DFT results

rhombohedral Lu2IrNi3 (R-3m) / DFT (PBEsol) / calculated VBM–CBM gap: 0.00 eV
Ba2Ag2S2Se (C2/m) / SCAN / calculated VBM–CBM gap: 1.38 eV
α-germanium telluride (R3m), uniaxial [11-20] strain of +3% / WC / calculated VBM–CBM gap: 0.22 eV [experiment: unstrained GeTe (R3m): optical gap 0.5 eV]
tetragonal silicon disulfide, +1.6% biaxial strain parallel to (110) / hybrid DFT (HSE06) / calculated VBM–CBM gap: 4.26 eV
BaCu2O2 (I41/amd), +2.25% shear strain between [001] and [100] / hybrid DFT (HSE06) / calculated VBM–CBM gap: 2.57 eV
tetragonal Mg2CdZnO4 (P-4m2), (001) plane strained biaxially by +3%, remaining dimensions unchanged / hybrid DFT (HSE06) / calculated VBM–CBM gap: 2.78 eV
BeZnAt4 (C2) / HSE06+D3 / calculated VBM–CBM gap: 3.47 eV
wurtsalt ZnZrN2 (P3m1), at 2.5 GPa / DFT (PBEsol) / calculated VBM–CBM gap: 2.07 eV
monoclinic yttrium niobate (C2/m) / hybrid DFT (HSE06) / calculated VBM–CBM gap: 4.87 eV [experiment: YNbO4 (C2/c): optical gap 4.3 eV (luminescence excitation spectrum)]
Sc3Br2ClI6 (Cm) / DD-r2SCANH / calculated VBM–CBM gap: 4.66 eV
trigonal Ge3C (P-3m1), with the lattice vectors of Si3C / hybrid DFT (HSE06) / calculated VBM–CBM gap: 0.00 eV
monoclinic InGa2BP4 (Cm) / HSEsol+SOC / calculated VBM–CBM gap: 1.30 eV
orthorhombic InGa3P3As (Amm2) / hybrid DFT (HSE06) / calculated VBM–CBM gap: 1.72 eV
tetragonal CaAuMgSi2 (I-4m2) / rev-vdW-DF2 / calculated VBM–CBM gap: 0.00 eV
tetragonal CoPtNi2N (P4/mmm) / DFT (r2SCAN) (remark: not the ground state; doubtful: the cell isn't fully relaxed) / calculated VBM–CBM gap: 0.00 eV
CrAlF6 (R-3) / HSE12s / calculated VBM–CBM gap: 6.91 eV
tetragonal CsKH2I4 (I422) / DFT-LDA / calculated VBM–CBM gap: 3.68 eV
Rb2LiGaF6 (Fm-3m) / DD-r2SCANH / calculated VBM–CBM gap: 12.57 eV
LiHfRhSn (F-43m) / hybrid DFT (HSE06) / calculated VBM–CBM gap: 1.78 eV
rhombohedral GeSnO3 (R-3), with the lattice vectors of CdSnO3 / r2SCAN0 / calculated VBM–CBM gap: 2.76 eV
Ti5WIn2 (I4/mmm) / hybrid DFT (HSE06) / calculated VBM–CBM gap: 0.00 eV
trigonal ScHf3O2S2 (P3m1) / HSE12s / calculated VBM–CBM gap: 0.00 eV
cubic BaSrZnWO6 (F-43m) / hybrid DFT (HSE06) / calculated VBM–CBM gap: 4.59 eV [experiment: BaSrZnWO6 (Fm-3m): band gap 3.5 eV (powder, 295 K, diffuse reflectance)]
tetragonal InGaAl2N4 (P-42m), +2% biaxial strain parallel to (001) / hybrid DFT (HSE06) / calculated VBM–CBM gap: 3.07 eV
trigonal Rb2PdC2 (P-3m1) / evGW@r2SCAN / calculated VBM–CBM gap: 2.74 eV [experiment: optical gap 2.77 eV (at the absorption edge's inflection point, at an unstated temperature, by diffuse reflectance, on a powder)]
PbSe2 (I4/mcm), -0.75% uniaxial strain along [100] / DFT (r2SCAN) (remark: doubtful: the gap is so narrow that the bands may be crossed or inverted) / calculated VBM–CBM gap: 0.06 eV
Mg3ZnO4 (Pm-3m), -3% uniaxial strain along [111] / hybrid DFT (HSE06) / calculated VBM–CBM gap: 4.28 eV
tetragonal OsIn3 (P42/mnm) / HISS / calculated VBM–CBM gap: 0.86 eV
Ti2AlCu (P4/mmm), on the lattice of Ti2AlAg / optB86b-vdW+SOC / calculated VBM–CBM gap: 0.00 eV
LaZnPO (R-3m) / HSE03 / calculated VBM–CBM gap: 1.82 eV [experiment: LaZnPO (P4/nmm): band gap 1.5 eV (approximate)]
orthorhombic HfTiPt2W2 (Imm2) / WC / calculated VBM–CBM gap: 0.00 eV
Zn2SnS4 (I-42m) / r2SCAN+D3(BJ) / calculated VBM–CBM gap: 2.18 eV